Computed values

Task: estimate the SevenNet-0 (machine-learned potential) result for Hf4Fe [I4/m] (6 GPa).
Answer: volume 19.0 Å³/atom

Task: estimate the r²SCAN+D3(BJ) result for Cs3H2F [Immm].
Answer: volume 29.5 Å³/atom

Task: estimate the HSE06 result for ScPt2Ag [P4/mmm].
Answer: volume 16.8 Å³/atom

Task: estimate the PBEsol result for Na2CuAs [Cmcm] (remark: without LO-TO splitting).
Answer: top optical phonon 298 cm-1

Q: What does WC give for VTiSi [P4/nmm]?
A: The energy of formation is -0.43 eV/atom.

Q: What does r2SCAN give for ordered BeSnP0.5As1.5 [C2] (+1.5% equibiaxial strain in (001)) (remark: without LO-TO splitting)?
A: The top optical phonon is 514 cm-1.

Q: What does LDA give for Pd2Cu3In3 [P-62m]?
A: The density of states within about 0.2 eV of the Fermi level is 0.225 states/eV per atom.

Q: What does GFN1-xTB (tight binding) give for PbTe2 [Pnnm]?
A: The volume is 33.6 Å³/atom.

Task: estimate the r2SCAN result for MoN2 [P63/mmc] (+2.4% [1-100] uniaxial strain).
Answer: energy relative to the unstrained cell 7.661 meV/atom and uniaxial stress, positive in tension 10.54 GPa

Task: estimate the PET-MAD-S 1.6 (machine-learned potential) result for Ag2CuIn [F-43m] (remark: without LO-TO splitting).
Answer: top optical phonon 155 cm-1

Task: estimate the PBEsol+DMFT result for ordered Hf2Zr0.5Ti0.5N2 [P2/m].
Answer: largest lasting moment of a d shell in the paramagnet 0.052 μB, largest instantaneous moment of a d shell 1.410 μB and mass enhancement of the quasiparticles 1.037

Task: estimate the HSE06+D3(BJ) result for Ga3Al3TeSe2S3 [P31m].
Answer: energy of formation -0.78 eV/atom

Task: estimate the r2SCAN result for Na3AuI2 [I4/mmm] (remark: without LO-TO splitting).
Answer: top optical phonon 160 cm-1

Task: estimate the HSE06 result for Sc2AlN3 [I4/mmm] (1.5 GPa).
Answer: theoretical band gap 1.30 eV

Q: What does MACE-MPA-0 (machine-learned potential) give for Sr2Nb2S7 [Cmc21] (remark: doubtful: it relaxed to a cell whose proportions differ from the given one's by over 8%)?
A: The energy of formation is -1.26 eV/atom.

Q: What does PBEsol give for Pb3Se4 [C2/m]?
A: The volume is 29.4 Å³/atom.

Task: estimate the MACE-MPA-0 (machine-learned potential) result for SrIn2Ag3 [P6/mmm].
Answer: elastic constant C44 16.99 GPa, Poisson's ratio (Hill average) 0.328, longitudinal speed of sound in a polycrystal 3.162 km/s, transverse speed of sound in a polycrystal 1.601 km/s and elastic Debye temperature 184.6 K

Task: estimate the r²SCAN+rVV10 result for SeO2 [Aea2].
Answer: volume 15.6 Å³/atom
In the lab, SeO2 (P42/mbc) shows a volume of 14.75 Å³/atom (286 K, diffraction).

Q: What does BEEF-vdW give for SnBiSe3 [R-3]?
A: The elastic constant C33 is 9.64 GPa, the elastic constant C44 is 2.77 GPa and the Poisson's ratio (Hill average) is 0.264.

Task: estimate the PBE0 result for VOsSb [F-43m].
Answer: theoretical band gap 1.82 eV

Task: estimate the PBEsol result for ZrTi2GeO8 [I-4].
Answer: lowest optical phonon at the zone centre (negative if imaginary) 132.7 cm⁻¹

Task: estimate the MACE-MPA-0 (machine-learned potential) result for ordered InSn0.5Ge0.5As [P1].
Answer: shear modulus (Hill average) 8.99 GPa, Young's modulus (Hill average) 24.80 GPa, Poisson's ratio (Hill average) 0.379, longitudinal speed of sound in a polycrystal 2.782 km/s, transverse speed of sound in a polycrystal 1.226 km/s and elastic Debye temperature 138.3 K

Task: estimate the LDA result for Y2Fe4Si3Ge [Amm2] (-1.2% biaxial strain in the (001) plane).
Answer: density of states within about 0.2 eV of the Fermi level 0.940 states/eV per atom

Q: What does PET-OMAD-S (machine-learned potential) give for V3Ta2NbC6 [P-3m1]?
A: The elastic constant C44 is 193.6 GPa, the Poisson's ratio (Hill average) is 0.263, the longitudinal speed of sound in a polycrystal is 7.340 km/s, the transverse speed of sound in a polycrystal is 4.162 km/s and the elastic Debye temperature is 641.9 K.